## Te (space group R-3m, rhombohedral)
r2SCAN+rVV10 results
volume: 32 Å³ per atom
experiment: Te (P3121): volume = 33.99 Å³/atom (diffraction)

## BaGeSi (space group P3m1, trigonal)
DD-RSH-CAM with spin-orbit coupling results
calculated excess of the least direct gap over the band gap by DD-RSH-CAM: 0.13 eV

## WO3 (space group P31m, trigonal)
r2SCAN results
net moment: 0.0 μB per atom

## BONH2 (space group P2_1, monoclinic)
HSE06+D3 results
net moment: 0.0 μB per atom